First-principles data

DFT (LDA) gives BN (space group P-6m2) (+3% biaxial strain in the (0001) plane) (remark: without LO-TO splitting) a top zone-centre optical mode of 1230 cm^-1. In the lab, unstrained BN (hexagonal, AA' stacking, P63/mmc) shows a highest zone-centre phonon of 1367 cm⁻¹ (infrared spectroscopy).
DFT (LDA) gives tungsten disulfide (space group P6$_{3}$/mmc) (under biaxial strain of +2% in the (0001) plane, other dimensions fixed) (remark: without LO-TO splitting) a top zone-centre optical mode of 433 cm^-1. In experiments on unstrained WS2 (P63/mmc), the highest zone-centre phonon is 438.3 cm⁻¹ (powder, 300 K, infrared reflectance).